Calculated properties

HSE06 predicts that ilmenite TiCdO3 has a calculated direct band gap of 4.75 eV, a mass density of 5.87 g cm⁻³ and a signed distance to the hull of all other phases (positive above) of -20 meV/atom. When it is measured, the density is 5.8 g/cm³ (ilmenite). When TiCdO3 (R-3) is measured, the band gap is 4.03 eV (film, 174.85 nm, UV-Vis transmission).
HSE06 predicts that monoclinic TaSbO5 (space group Cc) has a magnetic moment per atom of 0.00 μB per atom.